DFT results

CdP2 (I4122) by HSE06 => calculated Eg (direct) 2.18 eV; vs lab value: CdP2 (P43212): band gap 2.02 eV (single crystal, 293 K)
LaCuO3 (C2/c) by r2SCAN+U => incompressibility 90 GPa
SrPa2B2O8 (R-3m) by r2SCAN+rVV10 (remark: without LO-TO splitting) => ω_max(Γ) 949 1/cm
Nb15Si4N21 (P-6m2) by r2SCAN => magnetic moment 0.01 μB/atom
KFe(SeO3)2 (P-3m1) by r2SCAN+U => shear modulus of elasticity 23 GPa, modulus of elasticity 59 GPa
Ba2YMgSb3 (P63/mmc), (10-13) surface by r2SCAN (remark: may be polar) => specific surface energy 0.69 J m⁻²
CsRbInSb2 (Pnma) by r2SCAN+rVV10 => κL along the highest-κ direction at room temperature (r2SCAN, BTE) 0.41 W/m-K
V3N (C2221), (130) surface by r2SCAN => specific surface energy 3.00 J m⁻²
Ti6Ru3Os3AsP5 (P31m) by r2SCAN => calculated band gap 0.00 eV
Ti2AsSe (P63/mmc) by r2SCAN+rVV10 => calculated band gap 0.00 eV
La2HfTiO4N2 (Pc) by TASK => calculated difference between the minimum direct gap and the fundamental gap with the TASK functional 0.10 eV
HfF3 (Pm-3m) by r2SCAN+rVV10, from the Fermi surface => directionally averaged Drude plasma energy 3.38 eV
Ta8W (P-31m) by r2SCAN => cell volume per atom 17.8 Å3/atom
MoO(OH) (R3m) by HSE06, on the structure from r2SCAN+U, of the electrons alone, at long wavelengths => birefringence 0.263, refr. index 2.067
SrGa2Ge2As2 (R-3m) by r2SCAN+rVV10 => E_f -0.56 eV atom⁻¹
NaSr2Nb5O10 (Pmc21) by r2SCAN => magnetic moment 0.00 μB/atom
Hf2IrCuSn2 (P-4m2), temperature: 300 by r2SCAN => κL along the highest-κ direction at room temperature (r2SCAN, BTE) 11.85 W/m-K, isotopically pure average lattice thermal conductivity at room temperature (r2SCAN, BTE) 11.39 W/m-K, 4-phonon to total scattering rate ratio for heat-carrying modes (phonon BTE, r2SCAN, 300 K) 3.5 %, thermal-conductivity-weighted median phonon mean free path at room temperature from r2SCAN BTE calculations 63.4 nm, BTE-calculated LTC along the a axis at room temperature using r2SCAN 11.85 W/m-K, κph(300 K) parallel to b from the Peierls–Boltzmann equation at the r²SCAN level 11.85 W/m-K
LiAs3O8 (Cmmm) by r2SCAN => magnetic moment 0.00 μB/atom
Pa3Tc2CoSn3 (P-62m) by r2SCAN => Fermi velocity 2.39 10⁵ m/s
TiAl3-type TaPt3 by anisotropic Eliashberg theory in r2SCAN => Tc within anisotropic Migdal-Eliashberg theory at the r2SCAN level 0.0 K
NiPtS2Br2 (P-3m1) by r2SCAN+rVV10 (remark: the magnetic order is undecided) => maximum local magnetic moment 1.52 μB, volume magnetization μ0M 0.06 T, energy of the lowest non-ferromagnetic order relative to the ferromagnetic state -3 meV per magnetic atom
ZnGaSbTe (Pmc21) by HSE06 => calculated Eg (direct) 0.73 eV
AgCu4CdSn2Te4Se4 (P-42m), (101)-oriented surface by PBEsol => specific surface energy 0.41 J m⁻²
PbNd3Sn3TaO14 (C2/c) by r2SCAN => shear modulus of elasticity 90 GPa, modulus of elasticity 230 GPa
Ca3CdO4 (Pm-3m) by r2SCAN => calculated Eg (direct) 2.52 eV
Fe3Co3Rh2 (P4/mmm) by r2SCAN => E_f -0.15 eV atom⁻¹
Mg2Hf2OHF13 (P1) by r2SCAN+rVV10 => density ρ 4.41 g/cm3, decomposition energy (negative if stable) 158 meV/atom, E_coh per atom 5.19 eV atom⁻¹
CuBeF4 (P21/c) by HSE06, on the structure from r2SCAN+U+rVV10 => electronic dielectric constant 2.10
Y4ZrRuRhN (C2) by PBEsol => magnetic moment 0.00 μB/atom
NaBaBr3 (Pnma) by r2SCAN => shear modulus of elasticity 10 GPa, modulus of elasticity 25 GPa
PbBi2Si3O9(TeO3) (P213), (110)-oriented surface by r2SCAN (remark: perhaps lowered by a distortion) => specific surface energy 1.00 J m⁻²
In2ZrS4 (Imma) by r2SCAN => density ρ 4.40 g/cm3, decomposition energy (negative if stable) 138 meV/atom, E_coh per atom 4.22 eV atom⁻¹, electronic density of states at the Fermi level N(EF) 0.53 per eV per atom